Computed values

Ca4Ga2Al in #166, neutral calcium monovacancy (11-fold site), 28-atom cell, μ_i = μ_i(pure element)
functional: PET-OMAD-S (machine-learned potential)
defect formation energy: 1.3 eV

SrPd4In in #216, neutral strontium antisite on the indium site, simulation box of 24 atoms
functional: r2SCAN
average DOS within approximately ±0.4 eV of the Fermi level: 0.415 states/eV per atom

InGa3Al2P6 in #5
functional: BEEF-vdW
harmonic mean of the directional hole effective masses: 0.266 m0

Ca2PbBr6, neutral calcium monovacancy in a sheet, simulation box of 27 atoms
functional: HSE06
z_max − z_min of the atomic positions: 3.546 Å
average nearest-neighbor outward relaxation at the defect site: 0.321 Å
largest displacement magnitude among host-lattice atoms: 0.691 Å

γ′-gallium monoselenide
functional: r²SCAN+D3(BJ)
cell volume per atom: 25 Å³ per atom
experiment: GaSe (P63/mmc): volume = 24.13 Å³/atom (diffraction)

Pb2STe in Pmc21, In substituting for Pb (6-fold site), 1 in 16
functional: r2SCAN
theoretical largest E_g near the Fermi energy: 0.343 eV
theoretical HOMO-LUMO energy gap ΔE_HL: 0.000 eV

thortveitite (scandium pyrosilicate) in #12, copper on the silicon site, 16.7% Cu substitution
functional: PBEsol
net spin magnetisation per cell: 3 μ_B
maximum local spin moment: 1.017 μ_B

Sr2Rh4ZnGa3 in C222
functional: PBEsol
average DOS within approximately ±0.4 eV of the Fermi level: 0.368 states/eV per atom

Ta2PdAl3(10-10) slab in #194, film thickness 13.4 Å
functional: HSE06
theoretical band gap E_g: 0.0 eV

Bi3TeSe3(010) slab in #11, film thickness 8.1 Å
functional: r2SCAN
⟨d_NN⟩: 2.741 Å
geometric slab thickness excluding atomic radii: 6.948 Å
separation of the closest pair of atoms: 2.663 Å

CsCl-type CaPd
functional: HISS
remark: doubtful
average Fermi velocity: 9.545 10⁵ m/s

WC-type niobium(III) nitride
functional: HSE06
average DOS within approximately ±0.4 eV of the Fermi level: 0.044 states/eV per atom

LaRhGe in #12
functional: r²SCAN+SOC
remark: doubtful: it includes the strain energy of another functional's geometry
enthalpy of formation: -0.9 eV per atom

CsK2HSe2O8 in #8
functional: vdW-DF-cx
cell volume per atom: 17 Å³ per atom

Te2SeO7 in #31, nanosheet, 1L
functional: rVV10
harmonic mean of the directional hole effective masses: 2.335 m0

Sc3Zr in P-6m2, (11-20) surface, 9.8 Å film
functional: HISS
remark: doubtful: it includes the strain energy of another functional's geometry
surface energy γ: 1.4 J/m2

InGa2As3(110) slab in #20, film thickness 11.0 Å
functional: r2SCAN
CBM depth below vacuum: 3.7 eV

ScSb5Se6Te3 in #8
functional: r²SCAN+rVV10
theoretical direct gap E_g,dir: 0.793 eV

Nb2W3Mo6 in C2/m, (110) surface, 8.8 Å film
functional: r2SCAN
⟨d_NN⟩: 2.645 Å
geometric slab thickness excluding atomic radii: 8.225 Å
separation of the closest pair of atoms: 2.591 Å

USiSe in #139, neutral interstitial boron, simulation box of 30 atoms
functional: PBEsol
largest displacement magnitude among host-lattice atoms: 0.176 Å

WC-type hafnium monosulfide
functional: AM05
average DOS within approximately ±0.4 eV of the Fermi level: 0.116 states/eV per atom

Nb3WC4(11-20) slab in #166, film thickness 6.3 Å
functional: r²SCAN+SOC
work function: 4.1 eV

SrNiSn3 in #107, potassium on the strontium site, 1 out of 5
functional: HSE06
substitution energy: 1.4 eV

ordered W1.5Mo0.5Cr(110) slab in #123, film thickness 8.6 Å
functional: r2SCAN
⟨d_NN⟩: 2.550 Å
geometric slab thickness excluding atomic radii: 6.628 Å
separation of the closest pair of atoms: 2.477 Å

HfTiCu(110) slab in #107, film thickness 10.7 Å
functional: r²SCAN+D3(BJ)+SOC
work function: 4.0 eV

PdIn4 in P4/nbm, (001) surface, 11.6 Å film
functional: CHGNet 0.3.0 (machine-learned potential)
surface energy γ: 0.1 J/m2

ordered AlAs0.375Sb0.625 in #6, phosphorus on the antimony site (site 2 of 4), 1 out of 20
functional: N12
remark: doubtful: it includes the strain energy of another functional's geometry
substitution energy: -0.7 eV

T′-lanthanum copper oxide in #139, selenium on the oxygen site (4-fold site), 1 out of 20
functional: LDA
remark: doubtful: it includes the strain energy of another functional's geometry
substitution energy: 5.9 eV

rutile vanadium(IV) oxide, silicon on the oxygen site, 12.5% Si substitution
functional: HSE06
remark: doubtful: the cells may differ in a second way, such as a distortion that only some of them made, so their differences needn't come from the stated change
net spin magnetisation per cell: 8 μ_B
maximum local spin moment: 1.689 μ_B

Ba2OsInO6 in Fm-3m, La substituting for Ba, 1 in 8
functional: r2SCAN
remark: not the ground state
net spin magnetisation per cell: 11 μ_B
maximum local spin moment: 1.514 μ_B

Mn2Rh3Ge in #164
functional: MACE-MPA-0 (machine-learned potential)
enthalpy of formation: -0.4 eV per atom

Ni4In2SnBi5 in P-42m
functional: PBEsol
bulk modulus: 83 GPa